Crystal; Symmetry; lab value; Theory; Cell volume per atom [Å3/atom]
Co4Zn3Sn; I4/mmm; -; SCAN+rVV10; 12.0
Pt2Si; Fm-3m; Pt2Si (I4/mmm): volume 15.49 Å³/atom (diffraction); DFT-LDA; 15.0